First-principles data

* trigonal In2AlPAs2 (#156): AM05 calculated largest energy gap near the Fermi level 0.389 eV, calculated ε(lowest unoccupied) − ε(highest occupied) 0.389 eV
* cubic magnesium hexafluorozirconate (MgZrF6) (#225), Nb on the Zr site (Nb_Zr), 1 in 4: HSE06 calculated largest energy gap near the Fermi level 5.436 eV, calculated ε(lowest unoccupied) − ε(highest occupied) 2.262 eV, net spin magnetic moment per cell 1 Bohr magnetons, largest local magnetic moment (spin contribution) 0.817 Bohr magnetons
* monoclinic manganese metagermanate, Bi on the Ge site (Bi_Ge), 1 in 8: B3LYP (remark: not the ground state; doubtful) calculated largest energy gap near the Fermi level 1.870 eV
* monoclinic Cu2SiS3, vanadium on the Si site, 1 in 6: revPBE0 (remark: doubtful) calculated largest energy gap near the Fermi level 1.391 eV; vs experimental value: undoped Cu2SiS3 (Cc): band gap 2.56 eV (powder)
* monoclinic Pt2AgS4 (#10): MVS calculated largest energy gap near the Fermi level 0.757 eV, calculated ε(lowest unoccupied) − ε(highest occupied) 0.757 eV
* rhombohedral K2HF (#166): HSE06 calculated largest energy gap near the Fermi level 4.728 eV, calculated ε(lowest unoccupied) − ε(highest occupied) 4.728 eV
* monoclinic Ga3Al3P5As (#3), neutral antisite Ga on the Al sublattice (Ga_Al) (next to 4 P), 24-atom cell: WC calculated largest energy gap near the Fermi level 1.391 eV, calculated ε(lowest unoccupied) − ε(highest occupied) 1.391 eV
* triclinic AlPSSe3 (#1), Sb on the S site (Sb_S), 1 in 8: HSE06 calculated largest energy gap near the Fermi level 1.414 eV, calculated ε(lowest unoccupied) − ε(highest occupied) 1.414 eV, net spin magnetic moment per cell 1 Bohr magnetons, largest local magnetic moment (spin contribution) 0.319 Bohr magnetons
* monoclinic K2CdSnS4 (#5), neutral native K interstitial (K_i), 32-atom cell: r2SCAN50 (remark: doubtful) calculated largest energy gap near the Fermi level 3.024 eV; vs experimental value: undoped K2CdSnS4 (monoclinic): band gap 2.2 eV
* MgZnO2 (P63mc), neutral Mg vacancy, 32-atom cell: DD-PBE0 calculated largest energy gap near the Fermi level 1.909 eV, calculated ε(lowest unoccupied) − ε(highest occupied) 1.796 eV, net spin magnetic moment per cell 2 Bohr magnetons, largest local magnetic moment (spin contribution) 0.543 Bohr magnetons; vs experimental value: Mg0.5Zn0.5O (alloy): band gap 4.5 eV (film)
* orthorhombic lead(II,IV) oxide (Pb3O4) (#55), Ni on the Pb site (Ni_Pb) (site 1 of 2), 1 in 12: HSE06 calculated largest energy gap near the Fermi level 1.402 eV, calculated ε(lowest unoccupied) − ε(highest occupied) 1.402 eV; vs experimental value: Pb3O4 (P42/mbc): band gap 2.1 eV (n-type)
* Li2PbSnS2Se2 (C2), Te substituting for S, 1 in 8: PBEsol calculated largest energy gap near the Fermi level 1.476 eV, calculated ε(lowest unoccupied) − ε(highest occupied) 1.476 eV
* rhombohedral K3WO3F3 (#146): DD-r2SCANH calculated largest energy gap near the Fermi level 8.858 eV, calculated ε(lowest unoccupied) − ε(highest occupied) 8.858 eV; vs experimental value: K3WO3F3 (monoclinic, Cm): band gap 4.3 eV (298 K, minimum energy of interband transitions)
* zircon gadolinium vanadate, Si on the O site (Si_O), 4.17% Si: DD-RSH-CAM (remark: doubtful) calculated largest energy gap near the Fermi level 2.068 eV
* monoclinic HfBr2I2 (#13), neutral vacancy on the Hf sublattice (V_Hf), 30-atom cell: PBEsol calculated largest energy gap near the Fermi level 0.800 eV, calculated ε(lowest unoccupied) − ε(highest occupied) 0.800 eV
* monoclinic SnTi3O7 (#11), Tl on the Sn site (Tl_Sn), 1 in 4: HSE12s calculated largest energy gap near the Fermi level 1.375 eV, calculated ε(lowest unoccupied) − ε(highest occupied) 1.375 eV, net spin magnetic moment per cell 1 Bohr magnetons, largest local magnetic moment (spin contribution) 0.178 Bohr magnetons